DFT results

Nb4AsP3 in C2, +3% uniaxial strain along [010] by DFT-LDA (remark: doubtful) -> DOS near EF (about ±0.2 eV) 0.152 states/eV per atom
Al3PAs2 in Cm, no. 8 by GFN1-xTB (tight binding) -> VRH shear modulus G 31.72 GPa, aggregate Young's modulus Y (VRH) 82.46 GPa, frequency of the highest optical mode at Γ in the computed cell 404.6 cm⁻¹, configurational energy (Imm2 ordering taken as zero) 0.640 meV/atom, isotropic Poisson ratio (VRH) 0.300, Vickers hardness (empirical model) 4.790 GPa
CsCl-type FeV by DFT (PBEsol) -> stiffness matrix element C12 205.6 GPa, stiffness matrix element C44 75.89 GPa, maximum local spin moment 0.924 Bohr magnetons, isotropic Poisson ratio (VRH) 0.380, aggregate compressional wave velocity VP 6.405 km/s, transverse acoustic velocity vT in polycrystalline form 2.821 km/s; vs experiment: ordered moment = 0.91 μB (for Fe, ordered alloy, average Fe moment)
ScI3 in P-31m by PBE+D3(BJ) -> volumetric mass density 4.782 g/cc, average nearest-neighbour interatomic distance 2.876 Å, length of lattice vector a 7.103 Å, cell length c 6.765 Å, ⟨d⟩ from the Sc site to its 6 NNs 2.876 Å; vs experiment: ScI3 (R-3): density = 4.65 g/cm³
alpha-PbO2-type SnO2 by SevenNet-l3i5 (machine-learned potential) -> cell volume per atom 12.4 Å³ per atom; vs experiment: SnO2 (P42/mnm): volume = 11.91 Å³/atom (diffraction)
ordered HgSe0.5S0.5 in P-4m2, no. 115, on the lattice of Cd2SeS by DFT (PBEsol) -> average nearest-neighbour interatomic distance 2.559 Å, ⟨d⟩ from the Hg site to its 4 NNs 2.581 Å
AuInCr4S8 in F-43m by MACE-MPA-0 (machine-learned potential) -> cell volume per atom 19.4 Å³ per atom
In3AlP4 in Pmmm by SCAN -> DOS near EF (about ±0.2 eV) 0.309 states/eV per atom
AuAsS in Pnma, no. 62 by MACE-MPA-0 (machine-learned potential) (remark: doubtful: it relaxed to a cell whose proportions differ from the given one's by over 8%) -> enthalpy of formation 0.02 eV/atom
ordered Sn0.5Ge0.25Si0.25O2 in P2/m, no. 10, +4.5% biaxial strain in the (001) plane by DFT (PBE) -> mh* (harmonic average over directions) 3.085 m_0
AlTi in P-6m2, no. 187 by DFT-LDA -> cell volume per atom 15.7 Å³ per atom
Cd7ZnS4Te4 in R3m by PET-OMat-S (machine-learned potential) -> VRH shear modulus G 13.91 GPa, aggregate Young's modulus Y (VRH) 37.54 GPa, stiffness matrix element C11 60.49 GPa, stiffness matrix element C12 31.29 GPa, stiffness matrix element C13 28.77 GPa, stiffness matrix element C33 76.96 GPa
Al2NP in R3m, no. 160, -1% biaxial strain in the (11-20) plane by DFT (PBEsol) -> length of lattice vector a 3.427 Å, cell length c 17.27 Å, volumetric mass density 2.782 g/cc, average nearest-neighbour interatomic distance 2.015 Å, d_min(Al–first shell) 1.892 Å, longest Al–X distance (X = first-shell neighbor) 2.057 Å
B2 FeCo in Pm-3m, no. 221, -3.6% biaxial strain in the (001) plane by PET-OMat-S (machine-learned potential) -> minimum optical phonon frequency ω_min at the Γ point (imaginary modes negative) 241.7 cm⁻¹
Ta6CN2 in P312, no. 149 by r2SCAN+rVV10 (remark: doubtful: it includes the strain energy of another functional's geometry) -> enthalpy of formation -0.97 eV/atom
B2PN in P-4m2 by DFT (PBE) -> enthalpy of formation -0.29 eV/atom